Simulation summary

[PBEsol] YCd3 in Fm-3m, pressure: 3 GPa: theoretical Eg = 0.00 eV
[PBEsol] Te3MoO12 in Im-3m: calculated density = 5.153 g/cm^3
[rev-vdW-DF2] InBN2 in P-6m2: enthalpy of formation = 1.10 eV per atom
[PBE] Tl3NbSe4 in I-43m: average electron effective mass = 1.21 mₑ
[HSE06] CuAlO2 in Pna2_1, +3% (010) biaxial strain: theoretical Eg = 2.12 eV
[r2SCAN] In6Se7 in P2_1/m: V/N = 26.4 A^3/atom; vs lab value: In6Se7 (P21): volume 25.55 Å³/atom (diffraction)
[PET-OMat-S (machine-learned potential)] La2CuVO6 in P4/mmm (remark: without LO-TO splitting): top zone-centre optical mode = 622 cm-1
[SevenNet-l3i5 (machine-learned potential)] ZrHf3Si8 in C222: enthalpy of formation = -0.54 eV per atom
[LDA] InVTe4 in P-6m2, ferromagnetic order (remark: doubtful): enthalpy of formation = -0.08 eV per atom
[rev-vdW-DF2] Bi2SbGaTe6 in Cm, -1.5% biaxial strain in the (100) plane: total energy per atom referenced to zero strain = 2.716 meV/atom, average in-plane stress (σxx + σyy)/2 (tensile > 0) = -0.858 GPa
[PET-OMat-S (machine-learned potential)] CoPd3Ge2Si2 in P4mm: V/N = 14.5 A^3/atom
[PBEsol] NiSbTe4 in P2/m: unit cell dimension a = 5.256 Å, unit cell dimension b = 3.988 Å, length of lattice vector c = 7.430 Å, calculated density = 7.373 g/cm^3, average nearest-neighbor distance ⟨dNN⟩ = 2.680 Å, angle β between the conventional lattice vectors a and c = 92.38 °
[PBE+D3(BJ)] Tl2Ga2Se3Te in P3m1, +1.2% [11-20] uniaxial strain: V/N = 28.8 A^3/atom
[MACE-MPA-0 (machine-learned potential)] Sr2PtO2S2 in I4/mmm: V/N = 19.2 A^3/atom
[PBE+D3(BJ)] Se in P3121: V/N = 24.2 A^3/atom; vs lab value: volume 27.10 Å³/atom (diffraction)
[PBEsol] CsAuBr2Cl in Cm (remark: doubtful: the gap is so narrow that the bands may be inverted): directionally averaged hole effective mass (harmonic mean) = 0.105 mₑ